compound	space group	case	theory	remark	result	observed
monoclinic Hf₃ZrO₈	C2/m, No. 12	under biaxial strain of -3% in the (001) plane	LAK	-	hole conductivity effective mass (directional harmonic mean) 2.696 m0; strain energy 23.74 meV atom⁻¹; average in-plane normal stress (+ tensile, − compressive) -9.949 GPa	-
orthorhombic W₂MoO₉	Cmmm, No. 65	-	DFT-PBEsol	doubtful: the gap is so narrow that the bands may be inverted	hole conductivity effective mass (directional harmonic mean) 1.854 m0	-
MgCu2-type ScNi₂	-	-	DFT-PBE	-	V/N 14 Å³ per atom	volume = 13.84 Å³/atom (diffraction)
hexagonal Hf₃Co₃GeSi₂	P-6, No. 174	-	MACE-MPA-0 (machine-learned potential)	-	G_VRH 92.52 GPa; Young's modulus (Voigt–Reuss–Hill average) 238.4 GPa; C11 284.6 GPa; C12 128.5 GPa; C13 148.3 GPa; C33 269.3 GPa	-